DFT results

At the r²SCAN+rVV10 shifted to the HSE06 gap level, TeSe2O6 (R3) shows an index of refraction at 589 nm for light polarized perpendicular to the c-axis of 2.57 and a real part of the refractive index for E ∥ c at 589 nm of 2.19. At the r²SCAN shifted to the HSE06 gap level, InSeO3F (No. 11) shows a 589 nm index of refraction with vibration direction approximately normal to (100) of 1.67, a refractive index along the b axis at 589 nm of 1.81 and a refractive index at 589 nm at 6° to the c axis of 1.88. At the r²SCAN+U+rVV10 shifted to the HSE06 gap level, Cr3SeI4Cl3 (P3m1) shows an index of refraction at 589 nm for light polarized perpendicular to the c-axis of 3.02 and a real part of the refractive index for E ∥ c at 589 nm of 2.63. According to r²SCAN+U shifted to the HSE06 gap, Co4ZnO8 (No. 12) has a RI at 589 nm (close to the ab-plane normal) of 2.44, a refractive index along the b axis at 589 nm of 2.98 and a refractive index n at 3° from [100] (λ = 589 nm) of 3.03. According to r²SCAN+rVV10 shifted to the HSE06 gap, BiRb4F (No. 63) has an a-axis refractive index at 589 nm of 2.36, a refractive index along the b axis at 589 nm of 2.69 and a real part of the refractive index for E ∥ c at 589 nm of 2.65. According to r²SCAN shifted to the HSE06 gap, Au3CuF9 (No. 20) has an a-axis refractive index at 589 nm of 1.87, a refractive index along the b axis at 589 nm of 2.35 and a real part of the refractive index for E ∥ c at 589 nm of 3.66. At the r²SCAN+rVV10 shifted to the HSE06 gap level, BiAu2Rb4P (No. 38) shows an a-axis refractive index at 589 nm of 3.61, a refractive index along the b axis at 589 nm of 3.11 and a real part of the refractive index for E ∥ c at 589 nm of 3.72. According to r²SCAN shifted to the HSE06 gap, CeNa6O5 (No. 107) has an index of refraction at 589 nm for light polarized perpendicular to the c-axis of 1.79 and a real part of the refractive index for E ∥ c at 589 nm of 1.77. According to r²SCAN shifted to the HSE06 gap, YPtF7 (P21/c) has a refractive index along the b axis at 589 nm of 1.63, a RI at 589 nm (close to the ab-plane normal) of 1.64 and a refractive index n at 7° from [100] (λ = 589 nm) of 1.65. At the r²SCAN shifted to the HSE06 gap level, V2Li5N5 (No. 12) shows an a-axis refractive index at 589 nm of 2.60, a refractive index along the b axis at 589 nm of 2.94 and a n(589 nm, E ⊥ ab) of 3.11. At the r²SCAN shifted to the HSE06 gap level, Al5CuSe8 (No. 111) shows an index of refraction at 589 nm for light polarized perpendicular to the c-axis of 2.51 and a real part of the refractive index for E ∥ c at 589 nm of 2.59. According to r²SCAN+rVV10 shifted to the HSE06 gap, C8H7N3S2 (No. 19) has an a-axis refractive index at 589 nm of 2.08, a refractive index along the b axis at 589 nm of 2.65 and a real part of the refractive index for E ∥ c at 589 nm of 2.17. At the r²SCAN+rVV10 shifted to the HSE06 gap level, BiAuK2 (No. 63) shows an a-axis refractive index at 589 nm of 3.12, a refractive index along the b axis at 589 nm of 5.55 and a real part of the refractive index for E ∥ c at 589 nm of 4.72. At the r²SCAN shifted to the HSE06 gap level, YSeS (Immm) shows an a-axis refractive index at 589 nm of 2.70, a refractive index along the b axis at 589 nm of 3.15 and a real part of the refractive index for E ∥ c at 589 nm of 2.62. According to r²SCAN+rVV10 shifted to the HSE06 gap, C15H11N3O3 (Cc) has a refractive index at 589 nm at 40° to the c axis of 1.69, a refractive index along the b axis at 589 nm of 1.87 and a refractive index n at 32° from [100] (λ = 589 nm) of 2.46. At the r²SCAN+rVV10 shifted to the HSE06 gap level, Sc7PtBr12 (No. 148) shows an index of refraction at 589 nm for light polarized perpendicular to the c-axis of 2.93 and a real part of the refractive index for E ∥ c at 589 nm of 1.40. At the r²SCAN shifted to the HSE06 gap level, Ag2HgO2 (P43212) shows an index of refraction at 589 nm for light polarized perpendicular to the c-axis of 2.85 and a real part of the refractive index for E ∥ c at 589 nm of 3.06. At the r²SCAN shifted to the HSE06 gap level, NH4B3O5 (No. 15) shows a refractive index at 589 nm at 48° to the c axis of 1.56, a refractive index along the b axis at 589 nm of 1.62 and a refractive index n at 35° from [100] (λ = 589 nm) of 1.63. At the r²SCAN+rVV10 shifted to the HSE06 gap level, NpYLi2Cl8 (No. 10) shows a refractive index n at 38° from [100] (λ = 589 nm) of 1.75, a refractive index at 589 nm at 40° to the c axis of 1.81 and a refractive index along the b axis at 589 nm of 1.85. At the r²SCAN shifted to the HSE06 gap level, TaLa2ON3 (No. 71) shows an a-axis refractive index at 589 nm of 2.82, a refractive index along the b axis at 589 nm of 3.37 and a real part of the refractive index for E ∥ c at 589 nm of 3.53. At the r²SCAN+rVV10 shifted to the HSE06 gap level, Fe(H2PO2)3 (R-3) shows an index of refraction at 589 nm for light polarized perpendicular to the c-axis of 1.73 and a real part of the refractive index for E ∥ c at 589 nm of 1.81. According to r²SCAN shifted to the HSE06 gap + spin-orbit coupling, KLi2BiCl6 (R-3) has an index of refraction at 589 nm for light polarized perpendicular to the c-axis of 1.90 and a real part of the refractive index for E ∥ c at 589 nm of 1.83. According to r²SCAN+U shifted to the HSE06 gap, BaCoTeO6 (C2) has a refractive index at 589 nm at 13° to the c axis of 2.05, a refractive index n at 13° from [100] (λ = 589 nm) of 2.22 and a refractive index along the b axis at 589 nm of 2.25. According to r²SCAN+rVV10 shifted to the HSE06 gap, Li4IBr2Cl (No. 31) has an a-axis refractive index at 589 nm of 1.73, a refractive index along the b axis at 589 nm of 1.73 and a real part of the refractive index for E ∥ c at 589 nm of 1.74. According to r²SCAN+rVV10 shifted to the HSE06 gap, SrRbPSe4 (No. 11) has a refractive index at 589 nm at 45° to the c axis of 2.25, a refractive index n at 27° from [100] (λ = 589 nm) of 2.34 and a refractive index along the b axis at 589 nm of 2.34. According to r²SCAN+U+rVV10 shifted to the HSE06 gap, TiCl3 (No. 15) has a refractive index at 589 nm at 24° to the c axis of 1.92, a refractive index along the b axis at 589 nm of 1.98 and a refractive index n at 25° from [100] (λ = 589 nm) of 2.11. In the lab, TiCl3 (P63/mcm) shows a refractive index of 1.85 (at 700 nm, optical interference during film growth). At the r²SCAN shifted to the HSE06 gap level, CsP2IO8 (No. 12) shows a refractive index n at 31° from [100] (λ = 589 nm) of 1.88, a refractive index along the b axis at 589 nm of 1.97 and a refractive index at 589 nm at 25° to the c axis of 2.00. At the r²SCAN+U shifted to the HSE06 gap level, Ti4Y3O12 (No. 62) shows an a-axis refractive index at 589 nm of 1.87, a refractive index along the b axis at 589 nm of 2.28 and a real part of the refractive index for E ∥ c at 589 nm of 2.37. At the r²SCAN shifted to the HSE06 gap level, K3NdSi2O7 (P63/mcm) shows an index of refraction at 589 nm for light polarized perpendicular to the c-axis of 1.62 and a real part of the refractive index for E ∥ c at 589 nm of 1.63. According to r²SCAN shifted to the HSE06 gap, AcAg2NaF8 (No. 97) has an index of refraction at 589 nm for light polarized perpendicular to the c-axis of 1.62 and a real part of the refractive index for E ∥ c at 589 nm of 1.72. At the r²SCAN shifted to the HSE06 gap level, SrZr2F10 (C2/c) shows a refractive index n at 6° from [100] (λ = 589 nm) of 1.50, a RI at 589 nm (close to the ab-plane normal) of 1.52 and a refractive index along the b axis at 589 nm of 1.52. At the r²SCAN+rVV10 shifted to the HSE06 gap level, C15H13N3O5 (No. 2) shows a refractive index at 589 nm at 51° to the c axis of 1.54, a refractive index n at 28° from [100] (λ = 589 nm) of 2.28 and a refractive index at 589 nm at 43° to the c axis of 2.45.